Simulation summary

Cu3Au-type Pt₃In by WC+SOC -> density of states within about 0.2 eV of the Fermi level 0.694 states/eV per atom, mean Fermi velocity 3.477 10⁵ m/s
rhombohedral Ru₄GeSi₃ (#146) by r²SCAN -> shear modulus (Hill average) 106.8 GPa, Young's modulus (Hill average) 274.4 GPa, elastic constant C11 375.1 GPa, elastic constant C12 142.3 GPa, elastic constant C13 118.9 GPa
orthorhombic zirconium oxide ZrO₂ (#29), ε_biax = +2% in the (100) plane, all other strains zero by rigid-ion Morse (force field) -> energy relative to the unstrained cell 17.90 meV/atom, mean in-plane stress, positive in tension 12.02 GPa
HfZrSi2O8 (C222), -1% uniaxial strain along [100] by PET-OMAD-S (machine-learned potential) -> volume 11.3 Å³/atom
monoclinic hafnium vanadium selenide HfVSe₄ (#14) by GGA-PBEsol -> volume 21.3 Å³/atom
trigonal hafnium chromium nitride Hf₂CrN₃ (#164), +3% isotropic strain within the (0001) plane by PBE+rVV10L -> net magnetic moment 0.24 μB/atom
orthorhombic magnesium cobalt oxide MgCo₂O₃ (#44) by GGA-PBE (remark: not the ground state) -> formation energy -1.31 eV/atom
TaSiC2 (P3m1), +1% biaxial strain in the (0001) plane by PET-OMat-S (machine-learned potential) -> energy relative to the unstrained cell 3.089 meV/atom, mean in-plane stress, positive in tension 3.754 GPa
monteponite (CdO) by WC -> bulk modulus 142 GPa; vs observed: bulk modulus = 147 GPa (powder, high-pressure X-ray diffraction)
GeSc2SeTe3 (Imm2), +3% biaxial strain in the (100) plane by GGA-PBE -> lattice constant a 5.771 Å, lattice constant b 6.064 Å, lattice constant c 11.85 Å, density 5.001 g/cm³, mean distance to the nearest neighbour 2.783 Å, shortest distance from Se to its first shell of neighbours 2.552 Å
rhombohedral hafnium titanium vanadium nitride HfTi₂V₂N₅ (#166), under uniaxial strain of +1.6% in the [0001] direction by r²SCAN -> computed band gap 0.00 eV
orthorhombic sodium lutetium titanium oxide NaLuTi₂O₆ (#38) by PBEsol+U -> hole mass (harmonic mean over directions) 1.471 m_e
rhombohedral CoCu intermetallic (#166), under uniaxial strain of +0.75% in the [112̄0] direction by MEAM (force field) -> volume 11.6 Å³/atom
monoclinic indium gallium aluminum nitride In₄GaAlN₆ (#8), under uniaxial strain of -1% in the [001] direction by GGA-PBE -> computed band gap 0.46 eV
monoclinic gallium aluminum oxide GaAl₃O₆ (#8) by r²SCAN (remark: doubtful: it includes the strain energy of another functional's geometry) -> formation energy -2.81 eV/atom
rhombohedral gallium phosphide GaP (#166), -1.5% isotropic strain within the (0001) plane by GFN1-xTB (tight binding) -> energy relative to the unstrained cell 3.873 meV/atom, mean in-plane stress, positive in tension -1.798 GPa
ZrSn3S8 (P-3m1), on the lattice of ZrSn3Se8 by r2SCAN+rVV10 -> computed band gap 1.23 eV
trigonal S (#152), +0.8% isotropic strain within the (112̄0) plane by PBE+D4 -> computed smallest direct gap 1.819 eV
rhombohedral sodium bismuth sulfide NaBiS₂ (#166), +0.8% isotropic strain within the (0001) plane by GGA-PBEsol -> strain normal to the (0001) plane -0.697 %
rhombohedral LaSb₅O₁₂ (#166), +1.2% isotropic strain within the (0001) plane by revPBE -> volume 15.8 Å³/atom; vs observed: unstrained LaSb5O12 (R-3m): volume = 13.96 Å³/atom (293 K, diffraction)
tetragonal strontium lead zirconium oxide SrPbZr₂O₆ (#121), -3% isotropic strain within the (001) plane by MACE-MPA-0 (machine-learned potential) (remark: without LO-TO splitting) -> highest zone-center phonon frequency 793 cm-1
rhombohedral tin carbide SnC₄ (#160) by GGA-PBE -> density of states within about 0.2 eV of the Fermi level 0.298 states/eV per atom
cubic barium calcium tin oxide BaCaSn₂O₆ (#225) by HSE06@PBE -> computed band gap 2.49 eV
cubic platinum silicide PtSi (#198) by GGA-PBEsol -> density 12.64 g/cm³, mean distance to the nearest neighbour 2.443 Å, lattice constant a 4.894 Å, mean distance from the Pt site to its 13 nearest neighbours 2.870 Å; vs observed: PtSi (MnP type, Pnma): density = 12.394 g/cm³ (X-ray density)